First-principles data

PBEsol predicts that In2Na2GeS6 (I-42d) (compare: mixture) has a PBEsol band gap of 2.26 eV. Measurements on In2Na2GeS6 (Cc) find a band gap of 3.17 eV (powder, 298 K, UV-vis diffuse reflectance).

PBEsol predicts that Rb2LiAlF6 (Fm-3m) (compare: structure) has a PBEsol band gap of 7.52 eV.

PBEsol predicts that SrCd2Si2 (I4/mmm) (compare: mixture) has a PBEsol band gap of 0.00 eV.

PBEsol gives Be3Nb (R-3m) (compare: elements) a PBEsol band gap of 0.00 eV.